C20H12B2Br2 (P21/c): theory against experiment

Volume
- calculated, r²SCAN+rVV10: 10.68 Å³/atom
- experiment: 11.03 Å³/atom (123 K, diffraction)